Simulation summary

According to the learned potential PET-OMATPES, at its own relaxed structure and not DFT's, OsNiSi (#189) has a volume in a learned potential, at its own relaxed structure of 11.98 Å³ per atom, a formation energy in a learned potential, at its own relaxed structures of -0.332 eV per atom and an energy above rivals in a learned potential, at its own relaxed structures of 54 meV per atom.
According to r2SCAN, NaSrN (P-62m) has an energy of formation of -0.22 eV/atom.
At the r2SCAN+rVV10 level, rhombohedral BiFeO3 (R3c) shows a density of 8.48 g/cm³, an energy above competing phases of -2 meV/atom and a cohesive energy of 4.75 eV/atom. As measured, BiFeO3 (R3c) has a density of 8.37 g/cm³.
At the PBEsol+DMFT at 600 K, paramagnetic level, MoCoI₅ (#12) (double counting: following, kelvin: 600) shows a gap of the paramagnet by DMFT of 0.0 eV, a paramagnet's largest lasting local moment along one axis by DMFT of 2.1 μB and a largest instantaneous local moment along one axis by DMFT of 2.51 μB.
According to HSE06, TlKF₄ (#11) has a calculated least direct gap of 4.04 eV.
At the PBE level, RhLiGe (#129) shows a density of 5.96 g/cm³, an energy above competing phases of -49 meV/atom, a cohesive energy of 4.26 eV/atom and a states at Fermi level of 0.21 per eV per atom.
According to r2SCAN, Li₂Ge₂O₅ (#37) has an energy of formation of -2.00 eV/atom.
At the HSE06 level, TiIn₂Br₆ (#128) shows a calculated band gap of 1.85 eV.
According to PBE, BiNaSe₂ (#166) has a net moment of 0.00 μB/atom.
At the LDA level, Al₂Be₃Si₅C₈ (#160) shows a density of 3.10 g/cm³.
According to r2SCAN, Ni₄CaGe₂ (#140) has a volume of 14.1 Å³/atom.
At the r2SCAN+U level, Ni₂Mg₅O₈ (#2) shows a density of 4.25 g/cm³ and an energy above competing phases of 48 meV/atom.
At the r2SCAN+rVV10 level, CsSCN (#62) shows a volume of 25.4 Å³/atom. As measured, it has a volume of 26.31 Å³/atom (diffraction).
According to r2SCAN, LaB₄N₅ (#4) has a volume of 11.2 Å³/atom.
At the r2SCAN level, LiPO3 (Pbcm) shows a volume of 11.8 Å³/atom. Experimentally, LiPO3 (P21/c) has a volume of 11.91 Å³/atom (diffraction).
At the r2SCAN level, InCo₂Ce₂ (#127) shows a largest atomic moment of 1.12 μB, a magnetisation of 0.00 T and a size of the spin polarisation at Fermi level of 41 %.